DFT results

Crystal	Symmetry	System	Functional	Remark	Computed band gap [eV]	observed
PbSn	P4/mmm, tetragonal	1 + 1 superlattice	LAK	-	0.00	-
MoWSe₂Te₂	P3m1, trigonal	-	HSE06@PBE	-	1.10	-
HfPbO₃	P4mm, tetragonal	-	HSE06@PBE	-	3.25	HfPbO3 (perovskite, Pbam): band gap = 3.4 eV (optical measurement)
InAlSbAs	P3m1	3 + 3 superlattice	PBEsol+D3(BJ)	-	0.00	-
NbYO₄	I4̄m2, tetragonal	-	HSE06@PBE	-	3.85	NbYO4 (C2/c): optical gap = 4.3 eV (luminescence excitation spectrum)
cubic perovskite TiLaO₃	-	-	vdW-DF-cx	-	0.00	TiLaO3 (Pnma): band gap = 0.2 eV (300 K, optical conductivity)
LiRbSe	P4/nmm, tetragonal	-	GW (G0W0@PBE)	-	3.78	-
TiPbO₃	Amm2, orthorhombic	-	HSE03	-	2.81	-
TiTa₂CN₂	Pm, monoclinic	-	TPSS	-	0.00	-
ordered Mg₀.₅Cd₀.₅Cl₂	C2/m, monoclinic	-	PBE0	-	5.91	-
AuLiB₂C₂	P3̄m1, trigonal	-	LDA	-	0.00	-
ordered Cd₀.₅Zn₀.₅O	Pmc2₁, orthorhombic	-	PBE	doubtful: so small a gap may close between the k-points	0.08	-
Al₄GaInP₂As₄	Pmm2, orthorhombic	2 + 2 superlattice	PBE	-	1.35	-
ordered AlSe₀.₅S₀.₅	-	freestanding sheet, two layers, turned 180°, Se over S	PBE+D3(BJ)	-	1.78	-
PbI2	-	sheet, two layers, turned 180°, I over I	LDA	-	2.20	-
Pd₃Pt₂	Immm, orthorhombic	-	r2SCAN	-	0.00	-
AlInGa2N2As2	Pm	1 + 1 superlattice	PBE+D3+SOC	-	0.00	-
CuPtCo₂	P2/m, monoclinic	-	PBE	-	0.00	-
AuAgCs₂O₂	C2/m, monoclinic	1 + 1 superlattice	PBEsol	-	1.46	-
TaNaO₃	Amm2, orthorhombic	-	GW (G0W0@PBE)	-	3.64	TaNaO3 (perovskite, Pnma): band gap = 4.0 eV (powder, solid-state synthesis at 850 °C)
Bi₂SeTe₂	-	freestanding sheet, two layers, turned 180°, Te over Te	HSE06@PBE	-	1.02	-
Ca₂Cs₂Br₃Cl₃	P6̄m2, hexagonal	1 + 1 superlattice	PBE0@PBE	-	6.46	-
GaPO4	C2221	-	HSE06@PBE	-	6.71	GaPO4 (P3121): band gap = 7.1 eV
NbTaHf₂C₂N₂	R3m, rhombohedral	1 + 1 superlattice	RPBE	-	0.00	-